compound; symmetry; case; functional; remark; result; expt.
ordered Ba0.5Ca0.5ZrO3; Cmmm; -; r2SCAN+D3(BJ); -; enthalpy of formation -3.56 eV per atom; -
GaSbSeTe2; C2/m; -; PBE+D3(BJ); -; atomic volume 27.2 Å3/atom; -
TaNiSi2; Pmn2_1; -; DFT (PBE); -; "D_calc 9.143 g/cm³; avg. NN distance r_NN 2.433 Å; lattice parameter a 4.080 Å; unit-cell edge length b 5.351 Å; lattice constant c 4.923 Å; mean bond length between the Ta site and its 11 nearest neighbours 2.761 Å"; -
vanadyl molybdate (VMoO5); -; atomically thin sheet, uniaxially strained in-plane by +2%, normal to a shortest lattice vector, remaining dimensions unchanged; DFT (r2SCAN); doubtful; magnetization M 0.14 Bohr magnetons per atom; -
cubic SRO; Pm-3m; -; DFT (r2SCAN); not the ground state; "DOS within ~0.2 eV of E_F 0.239 states/eV per atom; electron spin polarization in an energy window around E_F -61.08 %"; -
wurtzite boron nitride; -; -; PBE+D3(BJ); -; mean electronic dielectric constant ε_∞ 4.601; BN (cubic, F-43m): electronic permittivity = 4.5 (300 K)
CrN; I4/mmm; +2% uniaxial strain along [001], other dimensions held; DFT (PBEsol); doubtful; DOS within ~0.4 eV of E_F 0.638 states/eV per atom; -
titanium disulfide (TiS2); P-3m1; -3% (0001) biaxial strain; PW91; -; calculated energy gap 0.00 eV; unstrained TiS2 (1T, P-3m1): band gap = 0.17 eV
Nb3SnS8; Imm2; -; rev-vdW-DF2; -; atomic volume 20.4 Å3/atom; -
NbW3S2Se6; Cm; -0.8% (001) biaxial strain; GFN1-xTB (tight binding); doubtful: the average over energy may be far from the value at the Fermi level itself, and can even change the other way; DOS within ~0.4 eV of E_F 0.311 states/eV per atom; -
scandium aluminate (ScAlO3); R3c; -; AM05; -; atomic volume 9.8 Å3/atom; ScAlO3 (Pnma): volume = 9.30 Å³/atom (293 K, diffraction)
VNi3; I4/mmm; on the lattice of VPd3; DFT (LDA); -; magnetization M 0.00 Bohr magnetons per atom; -
VMnNiSi; F-43m; 16 GPa; DFT (PBE); -; magnetization M 0.38 Bohr magnetons per atom; -
Mo2CrN3; R32; -; DFT (r2SCAN); doubtful: it includes the strain energy of another functional's geometry; total energy with respect to the R-3-ordered phase 72.40 meV/atom; -
LiLaTi2O6; I-42m; at 3 GPa; DFT (PBEsol); -; atomic volume 10.9 Å3/atom; -
ordered In0.25Ga0.25Al0.5Sb; Pm; -; MACE-MPA-0 (machine-learned potential); -; bulk modulus K 48 GPa; -
fcc palladium; -; -; EAM (force field); -; bulk modulus K 195 GPa; bulk modulus = 187 GPa (fcc)
NbReS2Se2; P-6m2; uniaxial [1-100] strain of +2%, laterally clamped; DFT (LDA); -; DOS within ~0.2 eV of E_F 0.706 states/eV per atom; -
MnV2C2; Pbam; -; DFT (PBE); -; largest local spin magnetic moment μ_spin 1.250 μB; -
Al2AsSb; P3m1; -; DFT (LDA); -; bulk modulus K 63 GPa; -
RuPtO4; Cmmm; -; DFT (PBEsol); -; DOS within ~0.2 eV of E_F 0.617 states/eV per atom; -
Ga2AlSb3; Imm2; -; DFT (PBE); -; "lattice parameter a 4.413 Å; unit-cell edge length b 13.20 Å; lattice constant c 6.199 Å; D_calc 4.892 g/cm³; avg. NN distance r_NN 2.690 Å; d_min(Ga–first shell) 2.688 Å"; -
Co3CuIn2; P-6m2; 12 GPa; WC; -; magnetization M 0.55 Bohr magnetons per atom; -
NiAs-type CrTe; P63/mmc; +1.2% biaxial strain in the (11-20) plane; DFT (PBEsol); -; "DOS within ~0.2 eV of E_F 0.717 states/eV per atom; electron spin polarization in an energy window around E_F 38.68 %; largest local spin magnetic moment μ_spin 3.091 μB; strain energy per atom 0.947 meV/atom; ⟨σ_∥⟩ (tension positive) 0.924 GPa"; unstrained CrTe (NiAs type, P63/mmc): ordered moment = 2.45 μB (for Cr)